Calculated properties

In the lab, In (I4/mmm) at ambient pressure shows a volume of 26.14 Å³/atom (diffraction). When body-centered tetragonal In (at 4 GPa) is calculated with r2SCAN+rVV10, the volume is 24.0 Å^3/atom.
When O3-NaRhO2 (+2% biaxial strain in the (11-20) plane) is calculated with PBEsol, the K0 is 114 GPa.
When Ge2Sn [I41/amd] is calculated with PET-OMAD-S (machine-learned potential), the shear modulus (VRH average) is 26.96 GPa, the Young's modulus (Voigt–Reuss–Hill average) is 69.17 GPa, the second-order elastic constant C11 is 92.64 GPa, the second-order elastic constant C12 is 25.52 GPa, the second-order elastic constant C13 is 40.58 GPa and the second-order elastic constant C33 is 79.22 GPa.
We ran r²SCAN on InTe [Fm-3m] (at 8 GPa) and found that its electronic DOS in a window of about ±0.2 eV centered on the Fermi energy is 0.400 states/eV per atom, its ⟨vF⟩ is 11.11 10⁵ m/s, its intraband plasma frequency ωp (isotropic average) is 7.434 eV and its product of resistivity and electron mean free path, averaged over directions is 11.09 10⁻¹⁶ Ω m².
When the yttrium scandium nitride YScN2 [P-4m2] is calculated with PBEsol, the mean long-wavelength refractive index is 2.617.
When intermetallic TiRu2Ga [P4/mmm] is calculated with PBEsol, the formation enthalpy is -0.61 eV/atom.
When TiZr2N3 [P-3m1] (on the lattice of HfZr2N3) is calculated with PBEsol, the ρ0λ along c is 7.779 10⁻¹⁶ Ω m².
When B6P [R-3m] (+2.4% biaxial strain in the (0001) plane) is calculated with PET-OMat-S (machine-learned potential), the strain energy Es is 15.80 meV atom⁻¹ and the ⟨σ∥⟩ (tension positive) is 11.52 GPa.
When CaC2-I [I4/mmm] is calculated with PBEsol, the lowest optical phonon frequency at Γ (imaginary shown as negative) is 234.1 1/cm.
When the hafnium vanadium titanium nitride Hf2VTiN4 [I4/mmm] is calculated with PET-OMat-S (machine-learned potential) (remark: not the ground state), the lowest optical phonon frequency at Γ (imaginary shown as negative) is -25.73 1/cm.
We ran optB86b-vdW on NaTl-type LiGa and found that its longitudinal sound speed in the polycrystalline material is 4.356 km/s, its transverse acoustic velocity vT in polycrystalline form is 2.552 km/s and its θD^el is 341.7 K.
In experiments on unstrained AlP (F-43m), the smallest direct gap is 3.56 eV (300 K). When zinc-blende AlP [F-43m] (+1.5% shear strain between [001] and [110]) is calculated with HSE06, the calculated minimum direct band gap is 4.091 eV.